Simulation summary

1. InB2N2P in Cm: LDA (remark: without LO-TO splitting) highest phonon wavenumber at q = 0 (without LO–TO splitting) 1224 cm⁻¹
2. Al2SSe, two-dimensional (2D) nanosheet: GGA-PBEsol (remark: without LO-TO splitting) highest phonon wavenumber at q = 0 (without LO–TO splitting) 474 cm⁻¹
3. LaO3Sc in No. 156: GGA-PBEsol (remark: without LO-TO splitting) highest phonon wavenumber at q = 0 (without LO–TO splitting) 576 cm⁻¹
4. MnGeO3 in R3c: MACE-MPA-0 (machine-learned potential) (remark: without LO-TO splitting) highest phonon wavenumber at q = 0 (without LO–TO splitting) 640 cm⁻¹
5. Sn4SeSTe2 in P2/m: GGA-PBE (remark: without LO-TO splitting) highest phonon wavenumber at q = 0 (without LO–TO splitting) 146 cm⁻¹
6. β-N4Sn3: PET-OMAD-S (machine-learned potential) (remark: without LO-TO splitting) highest phonon wavenumber at q = 0 (without LO–TO splitting) 755 cm⁻¹
7. Al2PSb in No. 160, at 2 gigapascals: LAK (remark: without LO-TO splitting) highest phonon wavenumber at q = 0 (without LO–TO splitting) 437 cm⁻¹
8. BaAlAsO3F2 in P-62c: SevenNet-l3i5 (machine-learned potential) (remark: without LO-TO splitting) highest phonon wavenumber at q = 0 (without LO–TO splitting) 669 cm⁻¹
9. C4NbTa3 in No. 221, +2.4% (001) biaxial strain, out-of-plane dimension fixed: SevenNet-l3i5 (machine-learned potential) (remark: without LO-TO splitting) highest phonon wavenumber at q = 0 (without LO–TO splitting) 519 cm⁻¹
10. S2Ta, two-dimensional (2D) nanosheet: GGA-PBEsol (remark: without LO-TO splitting) highest phonon wavenumber at q = 0 (without LO–TO splitting) 394 cm⁻¹
11. HgMnSi in No. 216: r²SCAN (remark: not the ground state; without LO-TO splitting) highest phonon wavenumber at q = 0 (without LO–TO splitting) 200 cm⁻¹
12. zinc-blende HgTe: LAK (remark: without LO-TO splitting) highest phonon wavenumber at q = 0 (without LO–TO splitting) 85 cm⁻¹; vs lab value: HgTe (zinc blende, F-43m): highest zone-centre phonon = 116 cm⁻¹ (film, 1.5 K, resonant Raman scattering)
13. Al2Bi3In in No. 156: r²SCAN (remark: without LO-TO splitting) highest phonon wavenumber at q = 0 (without LO–TO splitting) 291 cm⁻¹
14. Cl6Cs2Ge in No. 225, -0.75% (001) biaxial strain: GGA-PBE (remark: without LO-TO splitting) highest phonon wavenumber at q = 0 (without LO–TO splitting) 284 cm⁻¹
15. CdHgSeTe in R3m, +1% biaxial strain in the (0001) plane: PET-MAD-S 1.6 (machine-learned potential) (remark: without LO-TO splitting) highest phonon wavenumber at q = 0 (without LO–TO splitting) 157 cm⁻¹
16. HfWO5 in Pmn21: SevenNet-l3i5 (machine-learned potential) (remark: without LO-TO splitting) highest phonon wavenumber at q = 0 (without LO–TO splitting) 883 cm⁻¹
17. Ge3O8Ti in No. 10: GGA-PBEsol (remark: without LO-TO splitting) highest phonon wavenumber at q = 0 (without LO–TO splitting) 809 cm⁻¹
18. N2SiZn in No. 156: PET-OMAD-S+D3(BJ) (machine-learned potential) (remark: without LO-TO splitting) highest phonon wavenumber at q = 0 (without LO–TO splitting) 1017 cm⁻¹
19. BaCaO6Ti2 in No. 160: SevenNet-l3i5+D3(BJ) (machine-learned potential) (remark: without LO-TO splitting) highest phonon wavenumber at q = 0 (without LO–TO splitting) 803 cm⁻¹
20. Mg2O3Zn in No. 164, uniaxial strain ∥ [0001]: +0.8%: r²SCAN (remark: without LO-TO splitting) highest phonon wavenumber at q = 0 (without LO–TO splitting) 632 cm⁻¹
21. CN2SSr6 in No. 123: PET-MAD-S 1.6 (machine-learned potential) (remark: without LO-TO splitting) highest phonon wavenumber at q = 0 (without LO–TO splitting) 482 cm⁻¹
22. CP2Th in No. 166, at the lattice parameters of ThB2C: MACE-MPA-0 (machine-learned potential) (remark: without LO-TO splitting) highest phonon wavenumber at q = 0 (without LO–TO splitting) 1718 cm⁻¹
23. Bi3SeTe2 in No. 156: GFN1-xTB (tight binding) (remark: without LO-TO splitting) highest phonon wavenumber at q = 0 (without LO–TO splitting) 198 cm⁻¹
24. Ga2NP in No. 156, at the lattice parameters of Al2NP: PET-OMat-S (machine-learned potential) (remark: without LO-TO splitting) highest phonon wavenumber at q = 0 (without LO–TO splitting) 571 cm⁻¹
25. BGeLiO4 in No. 82, -1.2% (001) biaxial strain: GGA-PBEsol (remark: without LO-TO splitting) highest phonon wavenumber at q = 0 (without LO–TO splitting) 925 cm⁻¹
26. rutile O2Ti: GGA-PBEsol (remark: without LO-TO splitting) highest phonon wavenumber at q = 0 (without LO–TO splitting) 794 cm⁻¹; vs lab value: highest zone-centre phonon = 826 cm⁻¹ (rutile, B2g, highest Raman-active mode)
27. sodalite-type MgO, -3% (001) biaxial strain, out-of-plane dimension fixed: GGA-PBE (remark: without LO-TO splitting) highest phonon wavenumber at q = 0 (without LO–TO splitting) 745 cm⁻¹; vs lab value: unstrained MgO (rocksalt, Fm-3m): highest zone-centre phonon = 396 cm⁻¹ (single crystal, 300 K, infrared spectroscopic ellipsometry)
28. Li2NbO6Sb in No. 148, uniaxial strain ∥ [0001]: +0.75%: GGA-PBEsol (remark: without LO-TO splitting) highest phonon wavenumber at q = 0 (without LO–TO splitting) 828 cm⁻¹
29. Mg2SnSiO6 in R3: rigid-ion Morse (force field) (remark: without LO-TO splitting) highest phonon wavenumber at q = 0 (without LO–TO splitting) 830 cm⁻¹
30. TaTe2, two-dimensional (2D) nanosheet, biaxially strained in plane by +3%: GGA-PBE (remark: without LO-TO splitting) highest phonon wavenumber at q = 0 (without LO–TO splitting) 188 cm⁻¹
31. MgO3Ti in No. 12: GGA-PBEsol (remark: without LO-TO splitting) highest phonon wavenumber at q = 0 (without LO–TO splitting) 836 cm⁻¹; vs lab value: MgO3Ti (R-3): highest zone-centre phonon = 714 cm⁻¹ (powder, 293 K, Raman spectroscopy)
32. HfNZr in No. 65, uniaxial strain ∥ [010]: +1%: r²SCAN (remark: without LO-TO splitting) highest phonon wavenumber at q = 0 (without LO–TO splitting) 549 cm⁻¹